Cs2HgBr4 (P21/c): theory against experiment

Volume: calculated: r²SCAN+rVV10 39.16 Å³/atom; DFT (r2SCAN) 41.47 Å³/atom | measured: 40.00 Å³/atom (213 K, diffraction)